Simulation summary

GGA-PBEsol run on LiMgNaS2 (I-4m2, No. 119) (remark: without LO-TO splitting) finished: highest phonon wavenumber at q = 0 (without LO–TO splitting) = 437 cm^-1
PBE0 run on AsGaSSe3 (P1, No. 1) (remark: without LO-TO splitting) finished: highest phonon wavenumber at q = 0 (without LO–TO splitting) = 399 cm^-1
r²SCAN run on cubic barium disilicide, +2.4% biaxial strain in the (001) plane (remark: without LO-TO splitting) finished: highest phonon wavenumber at q = 0 (without LO–TO splitting) = 340 cm^-1; vs observed: BaSi2 (orthorhombic, Pnma): highest zone-centre phonon 486 cm⁻¹ (film, Raman microscopy)
rev-vdW-DF2 run on ordered AlP0.2As0.8 (I-4m2, No. 119) (remark: without LO-TO splitting) finished: highest phonon wavenumber at q = 0 (without LO–TO splitting) = 426 cm^-1
GGA-PBEsol run on aluminum nitride (R3m, No. 160), at 5 GPa (remark: without LO-TO splitting) finished: highest phonon wavenumber at q = 0 (without LO–TO splitting) = 866 cm^-1; vs observed: AlN (F-43m): highest zone-centre phonon 646 cm⁻¹ (film, infrared spectroscopic ellipsometry)
GGA-PBEsol run on Cu2HfSc3 (P4/mmm, No. 123) (remark: without LO-TO splitting) finished: highest phonon wavenumber at q = 0 (without LO–TO splitting) = 220 cm^-1
PET-OMat-S (machine-learned potential) run on OsV4W (Cmmm, No. 65) (remark: without LO-TO splitting) finished: highest phonon wavenumber at q = 0 (without LO–TO splitting) = 334 cm^-1
HSE run on AgInSTe (Cc, No. 9) (remark: without LO-TO splitting) finished: highest phonon wavenumber at q = 0 (without LO–TO splitting) = 301 cm^-1
SevenNet-0 (machine-learned potential) run on indium(III) antimonide (Cmcm, No. 63), +3.6% biaxial strain in the (010) plane (remark: doubtful; without LO-TO splitting) finished: highest phonon wavenumber at q = 0 (without LO–TO splitting) = 129 cm^-1; vs observed: unstrained InSb (F-43m): highest zone-centre phonon 179.5 cm⁻¹ (300 K, THz-TDS and far-FTIR reflectivity)
GGA-PBEsol run on chalcopyrite AgSe2Tl, -2.25% biaxial strain in the (100) plane, other dimensions held (remark: without LO-TO splitting) finished: highest phonon wavenumber at q = 0 (without LO–TO splitting) = 193 cm^-1
SevenNet-0 (machine-learned potential) run on Ag2CuSc (P4mm, No. 99) (remark: without LO-TO splitting) finished: highest phonon wavenumber at q = 0 (without LO–TO splitting) = 220 cm^-1
MACE-MPA-0 (machine-learned potential) run on CaCuC2 (Amm2) (remark: without LO-TO splitting) finished: highest phonon wavenumber at q = 0 (without LO–TO splitting) = 1619 cm^-1